Calculated properties

BiAgSr (I41md, no. 109), at 2 GPa by r²SCAN → lattice parameter a 4.636 Å, c-axis lattice parameter 16.85 Å, mass density 7.419 g/cm³, average distance from each atom to its closest neighbor 3.009 Å, shortest bond length from Bi to its first coordination sphere 2.738 Å, longest center-to-vertex distance in the Bi coordination polyhedron 2.754 Å
Al3Pd2IrY3 (P-62m, no. 189) by r²SCAN → lattice parameter a 7.035 Å, c-axis lattice parameter 4.132 Å, mass density 7.057 g/cm³, average distance from each atom to its closest neighbor 2.752 Å
SrCa3Ag6Ga2 (R3m) by r²SCAN → lattice parameter a 5.771 Å, c-axis lattice parameter 27.39 Å, mass density 6.273 g/cm³, average distance from each atom to its closest neighbor 2.964 Å
Zn4MgSe3Te2 (R3m, no. 160), +1% biaxial strain in the (0001) plane by HSE → lattice parameter a 4.229 Å, c-axis lattice parameter 51.51 Å, mass density 4.858 g/cm³, average distance from each atom to its closest neighbor 2.534 Å, shortest bond length from Te to its first coordination sphere 2.629 Å, longest center-to-vertex distance in the Te coordination polyhedron 2.790 Å
Ga2Ru (Fddd, no. 70), at 9 GPa by r²SCAN → lattice parameter a 4.654 Å, b lattice parameter 8.030 Å, c-axis lattice parameter 8.598 Å, mass density 9.943 g/cm³, average distance from each atom to its closest neighbor 2.530 Å, shortest bond length from Ru to its first coordination sphere 2.530 Å [experiment: Ga2Ru (orthorhombic TiSi2 type, Fddd): a = 8.19, c = 8.712 Å (ceramic, powder XRD, on the paper's own axes)]
ZnBe3Se4 (P-43m, no. 215) by HSE → lattice parameter a 5.290 Å, mass density 4.580 g/cm³, average distance from each atom to its closest neighbor 2.273 Å, shortest bond length from Se to its first coordination sphere 2.254 Å, longest center-to-vertex distance in the Se coordination polyhedron 2.407 Å
rocksalt titanium nitride (Fm-3m, no. 225) by r²SCAN → lattice parameter a 4.232 Å, mass density 5.420 g/cm³, average distance from each atom to its closest neighbor 2.116 Å, shortest bond length from N to its first coordination sphere 2.116 Å, longest center-to-vertex distance in the N coordination polyhedron 2.116 Å [experiment: a = 4.24 Å (rock salt, 300 K), density = 5.4 g/cm³ (cubic, 293 K)]
silver tantalate (C2/m, no. 12), +0.8% biaxial strain in the (010) plane by r²SCAN → lattice parameter a 9.600 Å, b lattice parameter 8.283 Å, c-axis lattice parameter 7.272 Å, mass density 7.757 g/cm³, average distance from each atom to its closest neighbor 1.965 Å, shortest bond length from O to its first coordination sphere 1.812 Å [experiment: unstrained AgTaO3 (perovskite type): density = 9.244 g/cm³ (X-ray cell volume)]
K3Cs5S2Se2 (Cm, no. 8), -1.2% uniaxial strain along [100] by r²SCAN → lattice parameter a 18.66 Å, b lattice parameter 5.740 Å, c-axis lattice parameter 9.891 Å, mass density 3.195 g/cm³, average distance from each atom to its closest neighbor 3.396 Å, shortest bond length from S to its first coordination sphere 3.285 Å
AlGa3In3P7 (R3m, no. 160) by r²SCAN → lattice parameter a 3.992 Å, c-axis lattice parameter 68.75 Å, mass density 4.186 g/cm³, average distance from each atom to its closest neighbor 2.400 Å
PdTe2 (P-3m1), -2.25% uniaxial strain along [0001] by r²SCAN → lattice parameter a 4.087 Å, c-axis lattice parameter 5.139 Å, mass density 8.076 g/cm³, average distance from each atom to its closest neighbor 2.721 Å, shortest bond length from Te to its first coordination sphere 2.721 Å, longest center-to-vertex distance in the Te coordination polyhedron 2.721 Å [experiment: unstrained PdTe2 (Cd(OH)2 (C6) type, P-3m1): density = 8.33 g/cm³ (single crystal, pycnometry); unstrained PdTe2 (CdI2 type, P-3m1): a = 4.036, c = 5.13 Å (polycrystal)]
CdGeN2 (I-42d), -0.8% biaxial strain in the (001) plane by r²SCAN → lattice parameter a 4.893 Å, c-axis lattice parameter 8.740 Å, mass density 6.763 g/cm³, average distance from each atom to its closest neighbor 1.964 Å, shortest bond length from N to its first coordination sphere 1.864 Å, longest center-to-vertex distance in the N coordination polyhedron 1.864 Å
powellite (calcium molybdate), +1% uniaxial strain along [001] by r²SCAN → lattice parameter a 5.214 Å, c-axis lattice parameter 11.50 Å, mass density 4.250 g/cm³, average distance from each atom to its closest neighbor 1.890 Å, shortest bond length from O to its first coordination sphere 1.776 Å, longest center-to-vertex distance in the O coordination polyhedron 1.776 Å [experiment: unstrained CaMoO4 (I41/a): a = 5.23, c = 11.44 Å; unstrained CaMoO4 (tetragonal 4/m, I41/a): density = 4255 kg/m³, or 4.255 g/cm³ (single crystal)]
pyrite iron disulfide, at 15 GPa by r²SCAN → lattice parameter a 5.262 Å, mass density 5.470 g/cm³, average distance from each atom to its closest neighbor 2.144 Å, shortest bond length from S to its first coordination sphere 2.118 Å, longest center-to-vertex distance in the S coordination polyhedron 2.197 Å, relative change in volume ΔV/V0 -7.644 % [experiment: FeS2 (pyrite, Pa-3) at ambient pressure: a = 5.4 Å (polycrystal, natural mineral in ore, XRD Rietveld refinement), density = 5.0116 g/cm³ (X-ray)]
La4Pd3O8 (I4/mmm), +1.6% biaxial strain in the (001) plane by r²SCAN → lattice parameter a 4.206 Å, c-axis lattice parameter 25.47 Å, mass density 7.392 g/cm³, average distance from each atom to its closest neighbor 2.248 Å, shortest bond length from O to its first coordination sphere 2.103 Å, longest center-to-vertex distance in the O coordination polyhedron 2.413 Å
Ba3B2Ti3O12 (P-62m, no. 189), -0.8% biaxial strain in the (0001) plane by r²SCAN → lattice parameter a 8.729 Å, c-axis lattice parameter 3.838 Å, mass density 5.043 g/cm³, average distance from each atom to its closest neighbor 1.802 Å, shortest bond length from Ba to its first coordination sphere 2.689 Å, longest center-to-vertex distance in the Ba coordination polyhedron 3.279 Å [experiment: unstrained Ba3B2Ti3O12 (P-62m): a = 8.738, c = 3.942 Å (diffraction)]